{"formula": "rock salt zirconium nitride", "sg": "Fm-3m, cubic", "case": "+0.8% (001) biaxial strain", "xc": "WC", "lowest zone-center optical phonon frequency (negative if imaginary) [cm^-1]": 480.0}
{"formula": "SiSSe", "sg": "P3m1, trigonal", "xc": "PBE0@PBE", "calculated minimum direct band gap [eV]": 2.912}
{"formula": "HfZr2NbO8", "sg": "Pmm2, orthorhombic", "case": "uniaxial [100] strain of -3%", "xc": "DFT (PBEsol)", "strain energy per atom [meV/atom]": 8.424, "uniaxial stress (+ tensile, − compressive) [GPa]": -8.313}
{"formula": "Ho10MnIn3", "sg": "P63/mmc", "xc": "DFT (PBE)", "lattice parameter a [Å]": 9.630, "unit-cell edge length c [Å]": 9.676}
{"formula": "orthorhombic iron disulfide", "case": "-1% (001) biaxial strain", "xc": "DFT (PBE)", "remark": "without LO-TO splitting", "maximum zone-center phonon frequency (no LO-TO splitting) [cm^-1]": 467, "measured": "unstrained FeS2 (Pnnm): highest zone-centre phonon 455 cm⁻¹ (Raman scattering)"}
{"formula": "gallium bismuthide", "sg": "Pm-3m, cubic", "xc": "DFT (PBEsol)", "density of states within about 0.2 eV of the Fermi energy [states/eV per atom]": 0.558}
{"formula": "CoPd3Cu2Sn6", "sg": "P-3m1, trigonal", "case": "uniaxial [0001] strain of -1%", "xc": "DFT (PBEsol)", "strain energy per atom [meV/atom]": 0.562, "uniaxial stress (+ tensile, − compressive) [GPa]": -1.244}
{"formula": "TiMoN2", "sg": "P-6m2, hexagonal", "case": "-1.5% (0001) biaxial strain", "xc": "r2SCAN meta-GGA", "lattice strain perpendicular to the (0001) planes [%]": 1.500}
{"formula": "KF", "sg": "Fm-3m", "xc": "DFT (PBEsol)", "lattice parameter a [Å]": 5.310, "mass per unit volume [g/cm^3]": 2.578, "⟨dNN⟩ [Å]": 2.655, "shortest K–neighbor distance in the first coordination shell [Å]": 2.655, "longest K–X distance (X = first-shell neighbor) [Å]": 2.655, "measured": "a = 5.348 Å (cubic NaCl), density 2.48 g/cm³ (cubic, 298 K)"}
{"formula": "MgCu2-type lanthanum dialuminide", "case": "at 6 GPa", "xc": "PBEsol+D3(BJ)+SOC", "density of states within about 0.2 eV of the Fermi energy [states/eV per atom]": 0.591}
{"formula": "ordered Mg0.75Cd0.25O", "sg": "P2/m, monoclinic", "xc": "HSE06 hybrid DFT", "calculated band gap [eV]": 3.33}
{"formula": "CaZnPI", "sg": "R3m", "xc": "PW91+U", "atomic volume [Å3/atom]": 28.4}
{"formula": "ordered SnS0.5Se0.5", "sg": "R-3m, rhombohedral", "xc": "DFT (PBE)", "C44 [GPa]": 43.87, "νH": 0.250, "longitudinal sound velocity vl (polycrystalline) [km/s]": 4.092, "vt (polycrystal) [km/s]": 2.363, "θD from the mean sound velocity [K]": 261.6}
{"formula": "LiPSe2", "sg": "C2/m", "xc": "r2SCAN+D3(BJ)", "lowest zone-center optical phonon frequency (negative if imaginary) [cm^-1]": 53.92}
{"formula": "MnFeCo3Ni3", "sg": "R-3m, rhombohedral", "case": "-0.8% (0001) biaxial strain", "xc": "MEAM (force field)", "atomic volume [Å3/atom]": 11.1}
{"formula": "PdPtMn2", "sg": "F-43m, cubic", "xc": "MACE-MPA-0 (machine-learned potential)", "remark": "not the ground state; without LO-TO splitting", "maximum zone-center phonon frequency (no LO-TO splitting) [cm^-1]": 188}
{"formula": "SrPbZr2O6", "sg": "Pmm2, orthorhombic", "xc": "DFT-LDA", "calculated minimum direct band gap [eV]": 3.456}
{"formula": "GeWO5", "sg": "Pm", "case": "on the lattice of SnWO5", "xc": "DFT (PBEsol)", "⟨dNN⟩ [Å]": 1.839, "average nearest-neighbor distance at the 5-coordinate Ge site [Å]": 2.003}
{"formula": "ordered Ba0.5Ca0.5HfO3", "sg": "P4mm, tetragonal", "case": "P4mm configuration, 67% heteroatomic pairs", "xc": "PBE0", "remark": "doubtful: it includes the strain energy of another functional's geometry", "configurational energy (I4mm ordering taken as zero) [meV/atom]": -0.229}
{"formula": "ThCr2Si2-type BaCo2As2", "xc": "AM05", "density of states within about 0.2 eV of the Fermi energy [states/eV per atom]": 0.741, "spin polarization ratio near the Fermi energy [%]": 19.07, "maximum site-projected spin moment [μ_B]": 0.495}
{"formula": "ScSbO4", "sg": "P-4m2, tetragonal", "xc": "DFT (PBEsol)", "lowest zone-center optical phonon frequency (negative if imaginary) [cm^-1]": -141.5}
{"formula": "ordered CdS0.5Te0.5", "sg": "P3m1, trigonal", "case": "+2% (0001) biaxial strain", "xc": "DFT (PBEsol)", "remark": "without LO-TO splitting", "maximum zone-center phonon frequency (no LO-TO splitting) [cm^-1]": 253}
{"formula": "Ti2N2S", "sg": "Cmc2_1, orthorhombic", "xc": "SevenNet-l3i5+D3(BJ) (machine-learned potential)", "lowest zone-center optical phonon frequency (negative if imaginary) [cm^-1]": 73.11}
{"formula": "WSeTe", "sg": "P6_3mc, hexagonal", "case": "-0.75% (0001) biaxial strain", "xc": "DFT (PBEsol)", "calculated band gap [eV]": 0.65}